Simulation summary

GdRhB2 (Pnma) by PBE+U -> formation energy -0.65 eV atom⁻¹
Y2Sc3N5 (C2/m) by r²SCAN -> a-axis lattice constant 10.95 angstrom, cell length b 3.309 angstrom, cell length c 8.117 angstrom, density ρ 4.969 g/cm³, average nearest-neighbor distance ⟨dNN⟩ 2.262 angstrom, angle between the a and c axes of the conventional cell 119.6 °
WMoSe4 (P-6m2), biaxially strained by +0.8% in the (0001) plane by rev-vdW-DF2 -> E_strain 1.664 meV/atom, ⟨σ∥⟩ (tension positive) 1.696 GPa
cubic perovskite CaSnO3, at p = 1.5 GPa by HSEsol -> calculated bandgap 3.47 eV; vs measured: CaSnO3 (Pnma) at ambient pressure: band gap 4.6 eV (powder, diffuse reflectance)
Al2NP (R3m), (0001) plane strained biaxially by +2%, remaining dimensions unchanged by PBE+D3(BJ) -> average nearest-neighbor distance ⟨dNN⟩ 2.043 angstrom, minimum first-shell distance around Al 1.907 angstrom, maximum first-shell bond length around aluminum 2.093 angstrom
full-Heusler Co2FeIn by GGA-PBE -> avg. Fermi velocity vF 5.255 10⁵ m/s, Voigt–Reuss–Hill shear modulus 64.06 GPa, Hill-averaged Young's modulus 169.6 GPa, C11 210.4 GPa, C12 134.9 GPa, C44 91.31 GPa
LaYAl2O6 (P3m1) by WC -> calculated smallest direct gap 2.837 eV
Al4As3Sb (Cm) by BLYP -> me* 0.12 m_e
Al2PAs (Cm), [100] axis strained uniaxially by -0.5% by LAK (remark: doubtful: it includes the strain energy of another functional's geometry) -> E_strain 0.961 meV/atom
W3MoTe8 (P-6m2), biaxially strained by +3% in the (0001) plane by HSE06@PBE -> calculated bandgap 0.93 eV
η-AuSn4 (Ccce), biaxially strained by +1.6% in the (010) plane by GGA-PBE (remark: doubtful) -> E_strain 1.646 meV/atom
Hf3WO8 (Pmmm), biaxially strained by +2% in the (001) plane by WC (remark: doubtful: the average over energy may be far from the value at the Fermi level itself, and can even change the other way) -> density of states N(E) averaged over approximately EF ± 0.4 eV 0.409 states/eV per atom
Mo2SeTe3 (P3m1), biaxially strained by -0.75% in the (0001) plane by revTPSS -> calculated smallest direct gap 0.988 eV
LiMn2S4 (Fd-3m), [110] axis strained uniaxially by -2.25% by AM05 (remark: doubtful) -> density of states N(E) averaged over approximately EF ± 0.4 eV 0.464 states/eV per atom, spin polarization near the Fermi level -82.87 %
Pt3Cd3Ge2 (Pmm2) by GGA-PBEsol -> formation energy -0.10 eV atom⁻¹
KMgSb (P4/nmm), -1.5% biaxial strain in the (110) plane by HSE06@PBE -> calculated smallest direct gap 1.933 eV